Simulation summary

PBEsol gives rhombohedral tungsten iridium oxide WIr$_{3}$O$_{8}$ (space group R$\bar{3}$) an average DOS within approximately ±0.4 eV of the Fermi level of 0.320 states/eV per atom.
PBE predicts that Ga5AlN6 (space group Cm) (-3% biaxial strain in the (001) plane) has a maximum first-shell Al–neighbour separation r$_{max}$ of 1.902 angstrom and a strain along the (001) plane normal of 2.099 %.
PBE+D3(BJ) gives orthorhombic InB$_{5}$N$_{4}$P$_{2}$ (space group Amm2) an average volume per atom of 12 A^3/atom.
LAK gives tetragonal copper indium selenide CuIn$_{5}$Se$_{8}$ (space group P$\bar{4}$2m) a computed lowest direct bandgap of 0.746 eV. Experiment gives CuIn5Se8 (P-42m) a band gap of 1.32 eV (film).
PET-OMAD-S+D3(BJ) (machine-learned potential) predicts that orthorhombic tungsten molybdenum silicide W$_{2}$MoSi$_{6}$ (space group C222) ((001) in-plane biaxial strain of -0.5%) has an E$_{strained}$ − E$_{unstrained}$ of 0.884 meV per atom and an avg. in-plane stress (+ = tension) of -2.244 GPa.
revPBE gives Pd5Co3Ni2 (space group Cmmm) a net magnetization of 0.9 μB/atom.
HSE06 predicts that a sheet of KGaSSe has a computed band gap E$_{g}$ of 0.0 eV.
PBEsol gives cubic SrLaFeTiO$_{6}$ (space group F$\bar{4}$3m) (under uniaxial strain of -1.5% in the [111] direction) an average volume per atom of 11 A^3/atom.
HSE06@PBE gives tetragonal calcium lanthanum aluminum oxide CaLaAlO$_{4}$ (space group I4mm) a computed band gap E$_{g}$ of 4.9 eV.
PBEsol predicts that rhombohedral lithium gallium sulfide LiGaS$_{2}$ (space group R$\bar{3}$m) (remark: without LO-TO splitting) has a highest-frequency Γ mode without LO–TO splitting of 347 cm-1.
PBE0 predicts that zinc-blende HgSe (space group F-43m) has a computed band gap E$_{g}$ of 0.5 eV. Experimentally, it has a band gap of 0.0 eV (zero-gap material).
PBEsol predicts that InGaAs2 (space group Cm) (-1% biaxial strain in the (001) plane) has a maximum first-shell In–neighbour separation r$_{max}$ of 2.651 angstrom and a strain along the (001) plane normal of 0.630 %.
PBEsol predicts that Ir3NiGe2Si2 (space group Pm) has a density of 12.15 g/cm^3, a ⟨d$_{NN}$⟩ of 2.390 angstrom, an a of 5.445 angstrom, a lattice parameter b of 3.419 angstrom, a c of 6.140 angstrom and a lattice parameter β (conventional cell) of 90.03 deg.
PBE gives Zr2Co2BiSb (space group R3m) a computed lowest direct bandgap of 1.006 eV.
PBEsol gives monoclinic CdZn$_{2}$SeTe$_{2}$ (space group Cm) ((010) in-plane biaxial strain of -1.2%) a directional harmonic mean hole mass ⟨1/m$_{h}$*⟩⁻¹ of 0.178 m₀, an E$_{strained}$ − E$_{unstrained}$ of 2.312 meV per atom and an avg. in-plane stress (+ = tension) of -1.114 GPa.
PBE+D3(BJ) predicts that 2H-SnS$_{2}$ (under uniaxial strain of +1% in the [1$\bar{1}$00] direction) has an average volume per atom of 23 A^3/atom.
AM05 gives WC-type NbN (space group P-6m2) an average DOS within approximately ±0.2 eV of the Fermi level of 0.118 states/eV per atom, a ħω_p (directional average) of 1.686 eV, an ab-plane unscreened plasma frequency of 1.780 eV, an ω$_{p}$ ∥ c of 1.480 eV, a product of resistivity and electron mean free path, averaged over directions of 55.90 10⁻¹⁶ Ω m² and an in-plane ρ$_{0}$ × λ (⊥ c) of 50.77 10⁻¹⁶ Ω m². Experimentally, NbN (Fm-3m) has a plasma energy of 8.89 eV (film, Drude-Lorentz fit to a published dielectric function) and a plasma energy of 9.15 eV (film, Drude-Lorentz fit to a published dielectric function).
r2SCAN predicts that tetragonal NiPd intermetallic (space group P4/nmm) has a net magnetization of 0.5 μB/atom.
PBE gives gamma-TaNO (shear strain of +1.5% between the [001] and [010] directions) a computed band gap E$_{g}$ of 2.2 eV. In experiments on unstrained TaNO (C2/m), the band gap is 2.03 eV (powder, optical).
TPSS predicts that zinc-blende CdSe (space group F-43m) (+2.25% shear strain between [001] and [110]) has an E$_{strained}$ − E$_{unstrained}$ of 0.997 meV per atom and a τ of 0.479 GPa.
BLYP predicts that tetragonal calcium bismuth tantalum oxide Ca$_{2}$BiTaO$_{6}$ (space group P4/mmm) has a lowest zone-center optical phonon frequency (negative if imaginary) of -254.6 cm-1.
PBE predicts that rhombohedral ordered EuSe$_{0.5}$Te$_{0.5}$ (space group R$\bar{3}$m) ((0001) in-plane biaxial strain of +1.6%, no out-of-plane cell relaxation) has a net magnetization of 3.5 μB/atom.
revPBE predicts that hexagonal silver beryllium arsenide AgBeAs (space group P6$_{3}$/mmc) has a formation energy of 0.1 eV per atom.
PBE gives tetragonal Co$_{4}$FePt$_{3}$ intermetallic (space group I4/mmm) ((001) in-plane biaxial strain of +2%) an electronic DOS g(E$_{F}$) of 1.204 states/eV per atom, a largest on-site spin moment of 2.996 μ_B and an avg. in-plane stress (+ = tension) of 4.641 GPa.
GLLB-SC predicts that HgPtF6 (space group #166) has a m$_{e}$* of 1.08 m₀.
r2SCAN predicts that Ga2PAs (space group P-4m2) (remark: doubtful) has a m$_{e}$* of 0.09 m₀.
Tersoff (force field) gives wurtzite ZnO (space group P63mc) (-1% uniaxial strain along [1-100]) an average volume per atom of 12 A^3/atom. When unstrained ZnO (P63mc) is measured, the volume is 11.80 Å³/atom (diffraction).
MACE-MPA-0 (machine-learned potential) gives hexagonal CaCdAsBr (space group P$\bar{6}$m2) (at the lattice parameters of CaCdAsCl) a bulk modulus of 57 GPa.
PET-OMAD-S (machine-learned potential) predicts that monoclinic gallium scandium aluminum nitride GaSc$_{3}$AlN$_{5}$ (space group Cm) has a bulk modulus of 211 GPa.
PBEsol predicts that β-PdZn (space group P4/mmm) (under uniaxial strain of -0.8% in the [001] direction) has a computed band gap E$_{g}$ of 0.0 eV.
PW91 predicts that Na3LiI4 (space group P-43m) has a directional harmonic mean hole mass ⟨1/m$_{h}$*⟩⁻¹ of 1.387 m₀, a Hill-averaged shear modulus G$_{H}$ of 2.50 GPa, a polycrystalline Young's modulus (Hill) of 6.99 GPa, a stiffness matrix element C11 of 13.67 GPa and a stiffness matrix element C12 of 10.83 GPa.
SevenNet-0 (machine-learned potential) predicts that Ti$_{2}$AlN MAX phase ((10$\bar{1}$0) in-plane biaxial strain of -0.5%) has an E$_{strained}$ − E$_{unstrained}$ of 0.457 meV per atom and an avg. in-plane stress (+ = tension) of -1.114 GPa.